Calculated properties

crystal  symmetry  case  experiment  functional  result
tin(II) iodide  No. 62  -  SnI2 (C2/m): formation enthalpy = -34.7 kcal/mol (298 K)  r2SCAN+rVV10  ΔHf -0.5 eV/atom
ThNi5Be4Si4  No. 140  -  -  DFT-r2SCAN  total magnetic moment per atom 0.0 μB/atom
Cs2CrAs2  No. 38  -  -  r2SCAN+rVV10  theoretical density 4.57 g cm⁻³; E_coh 2.82 eV/atom
cesium calcium chloride  No. 166  -  -  r2SCAN+rVV10  ΔHf -2.7 eV/atom
SrPt(CN)2  No. 166  -  -  DFT-r2SCAN  total magnetic moment per atom 0.0 μB/atom
GdMnRuH6  No. 216  -  -  DFT-r2SCAN  V/N 9 Å³/atom
Ca2Ir2Ge  Immm  -  -  DFT-r2SCAN  shear modulus 44 GPa; E-modulus 116 GPa
U2TeSe2  No. 62  -  -  r2SCAN+rVV10  calculated band gap 0.0 eV
Hf6Al2O  No. 139  -  -  DFT-r2SCAN  shear modulus 44 GPa; E-modulus 118 GPa
Cd13Sb10  No. 1  -  -  DFT-HSE06  calculated band gap 0.7 eV
Co2AlSi2  No. 164  -  -  DFT-r2SCAN  theoretical density 5.55 g cm⁻³; ΔE vs. competing phases 7 meV/atom; E_coh 4.93 eV/atom; total DOS at the Fermi energy 0.28 per eV per atom
vacancy-ordered double perovskite cesium platinum iodide  -  -  -  r2SCAN+rVV10  theoretical density 5.58 g cm⁻³; E_coh 2.79 eV/atom
Si5H6Cl8  No. 8  -  -  r2SCAN+D4  V/N 23 Å³/atom
Mg2CdAs2  Pm  -  -  r2SCAN+rVV10  total magnetic moment per atom 0.0 μB/atom
γ-stannous fluoride  -  -  SnF2 (P212121): volume = 18.11 Å³/atom (diffraction)  HSE06+D3  V/N 18 Å³/atom
HZO  No. 4  -  -  DFT-HSE06  V/N 11 Å³/atom
SrHgSe2  R-3m  -  -  DFT-r2SCAN  V/N 39 Å³/atom
Cs2KAl3F12  R-3m  -  -  DFT-HSE06  calculated min. direct gap 9.43 eV
La2CH2  No. 164  -  -  DFT-PBE  calculated band gap 0.0 eV
Cs2Rb2OBr2  No. 139  -  -  r2SCAN+rVV10  theoretical density 3.86 g cm⁻³; E_coh 2.96 eV/atom
distorted perovskite strontium hafnium sulfide  -  -  -  DFT-HSE06  calculated band gap 2.3 eV
Sr2HfZrO6  No. 225  -  -  DFT-PBE  calculated band gap 3.5 eV
calcite calcium carbonate  No. 167  -  formation enthalpy = -1206.9 kJ/mol (calcite, 298 K)  DFT-HSE06  ΔHf -2.4 eV/atom
TlY2Cl7  No. 1  -  -  DFT-HSE06  calculated band gap 5.4 eV
VTcCl6  No. 149  element: Tc  -  PBEsol+U+V (U and V by linear response)  Eg (PBEsol+U+V) 2.30 eV
LiLuS2  No. 164  -  -  r2SCAN+rVV10  ΔHf -2.1 eV/atom
Cs4CrS4  No. 161  -  -  DFT-PBE  maximum local moment m_max 1.68 Bohr magnetons; magnetization 0.06 T; min(E_non-FM) − EFM 0.0 meV per magnetic atom
tetragonal spinel lithium manganese oxide  -  -  LiMn2O4 (Fd-3m): formation enthalpy = -1381 kJ/mol (298 K)  r2SCAN+U  ΔHf -2.0 eV/atom
double perovskite Sr2ScMoO6  -  -  -  DFT-r2SCAN  calculated band gap 0.0 eV
Ra11VO13  Pm  -  -  r2SCAN+U  V/N 22 Å³/atom
FeV3O9  No. 176  -  -  r2SCAN+U  maximum local moment m_max 4.02 Bohr magnetons; magnetization 0.00 T; min(E_non-FM) − EFM -1 meV per magnetic atom
Y2CF2  No. 164  -  -  DFT-HSE06  calculated band gap 1.9 eV